Computed values

Experimentally, NaBF4 (Cmcm) has a = 6.842, b = 6.272, c = 6.795 Å (293 K, synchrotron powder XRD, on the paper's own axes) and a density of 2.47 g/cm³ (293.15 K). Calculations on ferruccite (sodium tetrafluoroborate) with PBEsol yield a lattice constant a of 6.863 Å, a lattice constant b of 6.193 Å, a lattice constant c of 6.868 Å, a density of 2.498 g/cm³, a mean distance to the nearest neighbour of 1.558 Å and a shortest distance from B to its first shell of neighbours of 1.404 Å.